AgCuAl (P3m1), +1.2% uniaxial strain along [0001]; DFT-PBEsol; cell length a 2.800 angstrom; cell parameter along the c axis 6.485 angstrom; calculated density 7.481 g cm⁻³; nearest-neighbor distance averaged over all atoms 2.619 angstrom; smallest first-neighbour distance of aluminum 2.558 angstrom; maximum first-shell Al–neighbour separation r_max 2.803 angstrom
CoPtNi6Si8 (Pm); DFT-PBEsol; cell length a 5.132 angstrom; unit-cell edge length b 3.364 angstrom; cell parameter along the c axis 11.27 angstrom; calculated density 7.094 g cm⁻³; nearest-neighbor distance averaged over all atoms 2.276 angstrom; β (conventional cell) 90.26 °
Nb2CN (P4/nmm), uniaxially strained by -0.8% along [001]; DFT-r2SCAN; cell length a 3.142 angstrom; cell parameter along the c axis 8.863 angstrom; calculated density 8.039 g cm⁻³; nearest-neighbor distance averaged over all atoms 2.196 angstrom; smallest first-neighbour distance of nitrogen 2.222 angstrom; maximum first-shell N–neighbour separation r_max 2.245 angstrom
TiVO4 (P-42_1m); DFT-PBEsol; cell length a 4.558 angstrom; cell parameter along the c axis 5.764 angstrom; calculated density 4.515 g cm⁻³; nearest-neighbor distance averaged over all atoms 1.894 angstrom; shortest V nearest-neighbor distance 1.869 angstrom
KCu2VSe4 (Ama2), biaxial ε_∥ = -2%, (100) plane; DFT-PBE; cell length a 7.861 angstrom; unit-cell edge length b 18.53 angstrom; cell parameter along the c axis 5.510 angstrom; calculated density 4.411 g cm⁻³; nearest-neighbor distance averaged over all atoms 2.476 angstrom; smallest first-neighbour distance of selenium 2.297 angstrom [lab value: KCu2VSe4 (Ama2): a = 7.58, b = 18.484, c = 5.565 Å (293 K, diffraction, on the paper's own axes)]
Nb2W2Se5Te3 (P3m1); rev-vdW-DF2; cell length a 3.468 angstrom; cell parameter along the c axis 26.68 angstrom; calculated density 7.954 g cm⁻³; nearest-neighbor distance averaged over all atoms 2.628 angstrom
In5GaN6 (P3m1), biaxial ε_∥ = -3%, (0001) plane; DFT-PBEsol; cell length a 3.375 angstrom; cell parameter along the c axis 17.32 angstrom; calculated density 7.074 g cm⁻³; nearest-neighbor distance averaged over all atoms 2.075 angstrom; smallest first-neighbour distance of nitrogen 1.920 angstrom; maximum first-shell N–neighbour separation r_max 2.167 angstrom
MgAgN (Pnma), uniaxially strained by -0.8% along [100]; DFT-PBEsol; cell length a 7.538 angstrom; unit-cell edge length b 3.583 angstrom; cell parameter along the c axis 5.728 angstrom; calculated density 6.276 g cm⁻³; nearest-neighbor distance averaged over all atoms 2.239 angstrom; smallest first-neighbour distance of magnesium 2.199 angstrom
Pt2CuAl (P4/mmm), -1.5% uniaxial strain along [110]; DFT (LDA); cell length a 3.895 angstrom; cell parameter along the c axis 3.509 angstrom; calculated density 14.99 g cm⁻³; nearest-neighbor distance averaged over all atoms 2.621 angstrom; smallest first-neighbour distance of platinum 2.621 angstrom; maximum first-shell Pt–neighbour separation r_max 2.774 angstrom
CoCuGeSi (Pm), uniaxially strained by -0.8% along [010]; DFT-PBEsol; cell length a 5.288 angstrom; unit-cell edge length b 3.359 angstrom; cell parameter along the c axis 5.814 angstrom; calculated density 7.178 g cm⁻³; nearest-neighbor distance averaged over all atoms 2.310 angstrom; smallest first-neighbour distance of germanium 2.310 angstrom
ordered Cs0.5Na0.5F (R-3m); DFT-PBE; cell length a 3.806 angstrom; cell parameter along the c axis 19.23 angstrom; calculated density 4.003 g cm⁻³; nearest-neighbor distance averaged over all atoms 2.631 angstrom
α-Ga2O3 (R-3c); DFT-PBEsol; cell length a 5.006 angstrom; cell parameter along the c axis 13.46 angstrom; calculated density 6.394 g cm⁻³; nearest-neighbor distance averaged over all atoms 1.932 angstrom; shortest Ga nearest-neighbor distance 1.932 angstrom [lab value: a = 4.979, c = 13.429 Å (α (corundum type), 297 K, X-ray diffraction), density = 6.44 g/cm³ (alpha)]
CdZnSeTe (P3m1), -1% biaxial strain in the (0001) plane; DFT-PBEsol; cell length a 4.221 angstrom; cell parameter along the c axis 7.182 angstrom; calculated density 5.759 g cm⁻³; nearest-neighbor distance averaged over all atoms 2.577 angstrom; smallest first-neighbour distance of tellurium 2.624 angstrom; maximum first-shell Te–neighbour separation r_max 2.739 angstrom
Al7As4Sb3 (R3m); DFT-PBE; cell length a 4.204 angstrom; cell parameter along the c axis 72.16 angstrom; calculated density 3.852 g cm⁻³; nearest-neighbor distance averaged over all atoms 2.535 angstrom; smallest first-neighbour distance of aluminum 2.486 angstrom; maximum first-shell Al–neighbour separation r_max 2.684 angstrom
MnFeO3 (R3c), external pressure of 12 GPa; DFT-PBEsol; cell length a 4.639 angstrom; calculated density 6.348 g cm⁻³; nearest-neighbor distance averaged over all atoms 1.855 angstrom; smallest first-neighbour distance of oxygen 1.851 angstrom; maximum first-shell O–neighbour separation r_max 1.940 angstrom; ΔV/V_0 -12.28 % [lab value: MnFeO3 (bixbyite, Ia-3) at ambient pressure: density = 5.032 g/cm³ (X-ray)]
Hf2Ti2NbN5 (R3m), +0.5% biaxial strain in the (0001) plane; DFT-PBE; cell length a 3.131 angstrom; cell parameter along the c axis 37.98 angstrom; calculated density 9.513 g cm⁻³; nearest-neighbor distance averaged over all atoms 2.195 angstrom; smallest first-neighbour distance of hafnium 2.211 angstrom; maximum first-shell Hf–neighbour separation r_max 2.258 angstrom
Ti2Nb3CrN6 (P3m1), uniaxially strained by -1% along [11-20]; DFT-PBEsol; cell length a 3.017 angstrom; cell parameter along the c axis 14.88 angstrom; calculated density 7.271 g cm⁻³; nearest-neighbor distance averaged over all atoms 2.112 angstrom; smallest first-neighbour distance of chromium 2.052 angstrom; maximum first-shell Cr–neighbour separation r_max 2.067 angstrom
CdZnSSe (P3m1), uniaxially strained by +1.2% along [0001]; DFT-PBEsol; cell length a 3.994 angstrom; cell parameter along the c axis 6.797 angstrom; calculated density 5.108 g cm⁻³; nearest-neighbor distance averaged over all atoms 2.443 angstrom; smallest first-neighbour distance of sulfur 2.405 angstrom; maximum first-shell S–neighbour separation r_max 2.514 angstrom
La2ScIn9 (P-3m1), biaxial ε_∥ = +3%, (0001) plane; DFT-PBEsol; cell length a 6.749 angstrom; cell parameter along the c axis 7.818 angstrom; calculated density 7.303 g cm⁻³; nearest-neighbor distance averaged over all atoms 3.185 angstrom; smallest first-neighbour distance of indium 3.143 angstrom; maximum first-shell In–neighbour separation r_max 3.480 angstrom
tetragonal perovskite SRO (I4/mcm), uniaxially strained by +2.4% along [110]; DFT (LDA); cell length a 5.524 angstrom; cell parameter along the c axis 7.650 angstrom; calculated density 6.737 g cm⁻³; nearest-neighbor distance averaged over all atoms 2.055 angstrom; smallest first-neighbour distance of oxygen 1.912 angstrom; maximum first-shell O–neighbour separation r_max 2.007 angstrom [lab value: unstrained SrRuO3 (orthorhombic perovskite, Pnma): density = 6518 kg/m³]
TiVWGe6 (P2), uniaxially strained by -2.4% along [010]; DFT-PBE; cell length a 4.906 angstrom; unit-cell edge length b 6.539 angstrom; cell parameter along the c axis 4.918 angstrom; calculated density 8.716 g cm⁻³; nearest-neighbor distance averaged over all atoms 2.584 angstrom; smallest first-neighbour distance of titanium 2.610 angstrom
InAlAsP (Pmm2), biaxial ε_∥ = -3%, (001) plane; DFT-PBEsol; cell length a 3.945 angstrom; unit-cell edge length b 3.969 angstrom; cell parameter along the c axis 5.951 angstrom; calculated density 4.414 g cm⁻³; nearest-neighbor distance averaged over all atoms 2.427 angstrom; smallest first-neighbour distance of arsenic 2.437 angstrom
BaMnSb2 (I4/mmm), +3% biaxial strain in the (001) plane; DFT-PBEsol; cell length a 4.509 angstrom; cell parameter along the c axis 23.31 angstrom; calculated density 6.106 g cm⁻³; nearest-neighbor distance averaged over all atoms 3.034 angstrom; smallest first-neighbour distance of manganese 2.704 angstrom; maximum first-shell Mn–neighbour separation r_max 2.704 angstrom [lab value: unstrained BaMnSb2 (D023, I4/mmm): a = 4.53, c = 24.34 Å]
CsAuSe (Cmcm), biaxial ε_∥ = +1.5%, (001) plane; DFT-PBEsol; cell length a 7.246 angstrom; unit-cell edge length b 8.743 angstrom; cell parameter along the c axis 6.825 angstrom; calculated density 6.281 g cm⁻³; nearest-neighbor distance averaged over all atoms 2.819 angstrom; smallest first-neighbour distance of selenium 2.423 angstrom [lab value: CsAuSe (Cmcm): a = 7.165, b = 8.625, c = 6.862 Å (diffraction, on the paper's own axes)]
trigonal Te (P3121); DFT-PBEsol; cell length a 4.314 angstrom; cell parameter along the c axis 5.962 angstrom; calculated density 6.616 g cm⁻³; nearest-neighbor distance averaged over all atoms 2.912 angstrom [lab value: a = 4.457, c = 5.929 Å (trigonal, 300 K), density = 6.24 g/cm³ (hexagonal-rhombohedral, 293 K)]
MnFePtPd (Pmmm); DFT-PBE (remark: not the ground state); cell length a 3.662 angstrom; unit-cell edge length b 3.962 angstrom; cell parameter along the c axis 3.987 angstrom; calculated density 11.83 g cm⁻³; nearest-neighbor distance averaged over all atoms 2.698 angstrom
L12 NbZn3 (Pm-3m); DFT-PBEsol; cell length a 3.878 angstrom; calculated density 8.229 g cm⁻³; nearest-neighbor distance averaged over all atoms 2.742 angstrom [lab value: a = 3.932 Å (Cu3Au type)]
GeSiO4 (Cmmm), +1.5% uniaxial strain along [100]; DFT-PBEsol; cell length a 6.153 angstrom; unit-cell edge length b 6.139 angstrom; cell parameter along the c axis 2.771 angstrom; calculated density 5.227 g cm⁻³; nearest-neighbor distance averaged over all atoms 1.817 angstrom; smallest first-neighbour distance of silicon 1.793 angstrom
MgYV2O6 (P2_1); PBE+U; cell length a 5.255 angstrom; unit-cell edge length b 5.463 angstrom; cell parameter along the c axis 7.613 angstrom; β (conventional cell) 90.20 °
ordered Ge0.25Si0.75O2 (C2/m), biaxial ε_∥ = +2.25%, (010) plane; DFT-PBE; cell length a 8.773 angstrom; unit-cell edge length b 5.435 angstrom; cell parameter along the c axis 4.397 angstrom; calculated density 4.513 g cm⁻³; nearest-neighbor distance averaged over all atoms 1.782 angstrom; smallest first-neighbour distance of germanium 1.868 angstrom
Zr2TiN3 (P2_1/m), biaxial ε_∥ = +2%, (010) plane; DFT-PBEsol; cell length a 5.557 angstrom; unit-cell edge length b 3.108 angstrom; cell parameter along the c axis 7.853 angstrom; calculated density 6.668 g cm⁻³; nearest-neighbor distance averaged over all atoms 2.202 angstrom; smallest first-neighbour distance of titanium 2.152 angstrom
Ga2Al2AsSb3 (R3m); DFT-r2SCAN; cell length a 4.266 angstrom; cell parameter along the c axis 41.85 angstrom; calculated density 4.785 g cm⁻³; nearest-neighbor distance averaged over all atoms 2.582 angstrom; smallest first-neighbour distance of aluminum 2.563 angstrom; maximum first-shell Al–neighbour separation r_max 2.674 angstrom